[PET-OMAD-S (machine-learned potential)] titanium niobium carbide TiNbC in P3m1: average volume per atom = 13 Å³/atom
[MACE-MPA-0+D3(BJ) (machine-learned potential)] SeS5 in P1 (remark: doubtful: it relaxed to a cell whose proportions differ from the given one's by over 8%): G_VRH = 4.11 GPa, modulus of elasticity (Hill average) = 11.07 GPa, ΔH_mix from the P3121 end members Se and S = 16.44 meV atom⁻¹, Hill-averaged Poisson ratio = 0.346, longitudinal wave velocity of the polycrystalline aggregate = 2.683 km/s, shear sound speed (polycrystalline) = 1.302 km/s
[DFT (PBE)] BC8 Ge: average volume per atom = 23 Å³/atom; vs observed: Ge (Fd-3m): volume = 22.64 Å³/atom (298 K, diffraction)
[DFT (PBE)] marcasite-type NiSb2, (010)-oriented surface, 6.4 Å thick: DOS within ~0.2 eV of E_F = 0.902 states/eV per atom